formula; symmetry; case; functional; mean atomic volume [Å³/atom]; expt.
Al5Zn3Sr2; P-4m2, no. 115; +1.5% biaxial strain in the (110) plane; r2SCAN meta-GGA; 21.4; -
Nb2TaSi2; P4/mbm, no. 127; +1.6% biaxial strain in the (110) plane; DFT (PBEsol); 15.8; -
Sn4In4SbP3; P-43m, no. 215; -; PET-OMAD-S (machine-learned potential); 27.5; -
Ta4Li3RbO12; Im-3, no. 204; -; r2SCAN meta-GGA; 11.2; -
GaHgZnV; Pmmm, no. 47; -; r2SCAN meta-GGA; 15.6; -
Sn3Rh2La9; P-3m1, no. 164; -; r2SCAN meta-GGA; 32.3; -
Al2Ti5C3 MAX phase; -; -2% biaxial strain in the (11-20) plane; SevenNet-l3i5 (machine-learned potential); 12.9; -
C8H4N2S2; P21/c, no. 14; -; r²SCAN+D4; 11.6; volume 11.69 Å³/atom (153 K, diffraction)
Pb3SnRb4Br12; I4/m, no. 87; -; r2SCAN meta-GGA; 38.9; -
Zn2Mg3S2Te3; Imm2, no. 44; -; DFT (PBEsol); 26.8; -
AgCd2AlSe4; Cm; +1.5% uniaxial strain along [100]; DFT (PBEsol); 26.2; -
Nb3Si5C8; P3m1, no. 156; at 9 GPa; DFT (PBEsol); 11.3; -
AuAlBrI3; P1; -; DFT-LDA; 33.7; -
Cd2Pb2SSe3; Cm, no. 8; at 1.5 GPa; PET-MAD-S 1.6+D3(BJ) (machine-learned potential); 24.3; -
Pb5In7; Pmm2, no. 25; -; r²SCAN+SOC; 28.6; -
Al2Ga2BAs5; R3m, no. 160; -; r2SCAN meta-GGA; 21.1; -